We ran PBEsol on ordered RuAs1.5P0.5 (space group Pm) (biaxial ε_∥ = +1.2%, (001) plane) and found that its computed band-gap energy is 0.3 eV.

When CuNi3Au3In3 (space group P3m1) is calculated with PBEsol, the unit cell dimension a is 4.261 Å, the c-axis lattice parameter is 10.51 Å, the mass density is 11.81 g/cm^3 and the mean distance to the closest neighbouring atom is 2.568 Å.

When PdCu2Al (space group P4/mmm) is calculated with MACE-MPA-0 (machine-learned potential), the lowest zone-center optical phonon frequency (negative if imaginary) is 122.1 cm⁻¹.

We ran OFR2 on VMn2GaO6 (space group R3) (biaxial ε_∥ = +1.6%, (0001) plane) and found that its electronic DOS in a window of about ±0.2 eV centered on the Fermi energy is 0.324 states/eV per atom, its spin polarization near the Fermi level is 100 % and its largest atomic spin magnetic moment is 4.075 μB.

When CsKInBi (space group R3m) (under 2 GPa pressure) is calculated with BLYP, the m_e* is 0.49 m₀.

We ran evGW0@r2SCAN on HgCl2 (space group Pnma) ((100) plane strained biaxially by +4.5%, remaining dimensions unchanged) and found that its computed band-gap energy is 6.2 eV. In the lab, unstrained HgCl2 (Pnma) shows an optical gap of 4.45 eV (300 K, optical absorption edge).

When Y2CoNi3Si4 (space group P-4m2) is calculated with PBEsol, the volume is 14 Å³/atom.

When C5H4N2O2 (space group P21/m) ([010] axis strained uniaxially by -1%) is calculated with optB88-vdW, the volume is 10 Å³/atom. As measured, unstrained C5H4N2O2 (P21/m) has a volume of 10.17 Å³/atom (293 K, diffraction).

When SrMoFeP2 (space group I-4m2) is calculated with PBEsol (remark: without LO-TO splitting), the highest phonon wavenumber at q = 0 (without LO–TO splitting) is 407 cm⁻¹.

When tetragonal CaTiO3 (space group I4/mcm) (-2.25% uniaxial strain along [001]) is calculated with SCAN, the hole effective mass m_h* harmonically averaged over directions is 1.883 m₀, the energy relative to the unstrained structure is 6.857 meV atom⁻¹ and the uniaxial tensile stress (negative in compression) is -8.192 GPa.

When NaBi2NbSe6 (space group C2/m) is calculated with PBEsol, the ⟨d⟩ from the Na site to its 7 NNs is 3.266 Å.

When CoPtPd2Si5 (space group P3m1) ([0001] axis strained uniaxially by +3%) is calculated with HSE06 (remark: doubtful), the energy relative to the unstrained structure is 3.723 meV atom⁻¹.

We ran SG4 on Ti2Ni3 (space group Cmcm) ([100] axis strained uniaxially by +2%) and found that its computed band-gap energy is 0.0 eV.

We ran r2SCAN+D3(BJ) on RbHg4Bi3 (space group P4/mmm) (remark: doubtful: it includes the strain energy of another functional's geometry) and found that its enthalpy of formation is -0.1 eV/atom.

We ran r2SCAN+D3(BJ) on CH3F2NOS (space group P-1) and found that its volume is 11 Å³/atom.

We ran PBE0 on As2Se3 (space group C2/m) and found that its computed lowest direct band-gap energy E_dir is 1.621 eV. In the lab, As2Se3 (phase not stated) shows a smallest direct gap of 2.2 eV (single crystal, optical absorption and photoconduction).